compound	space group	theory	optical refractive index	birefringence Δn	experiment
RbScOF2	P4/mmm	r2SCAN, of the electrons alone, at long wavelengths	1.728	0.314	-
NaZnF3 (sodium zinc fluoride)	Pnma	r2SCAN, of the electrons alone, at long wavelengths	1.480	0.002	refractive index 1.44 (powder, at 589 nm, grain immersion in white light)
Ca2MgGaN3	Cm	r2SCAN, of the electrons alone, at long wavelengths	2.379	0.170	-
Ca2ScAsO6	R-3	HSE06, of the electrons alone, at long wavelengths	1.935	0.022	-
BAsO3	Cc	r2SCAN, of the electrons alone, at long wavelengths	1.773	0.048	-
TlPaO4	I4_1/a	r2SCAN, of the electrons alone, at long wavelengths	2.479	0.061	-
TiPN3	Pmc21	r2SCAN, of the electrons alone, at long wavelengths	2.639	0.473	-
CaZn(SCN)4	P-1	r2SCAN, of the electrons alone, at long wavelengths	1.777	0.408	-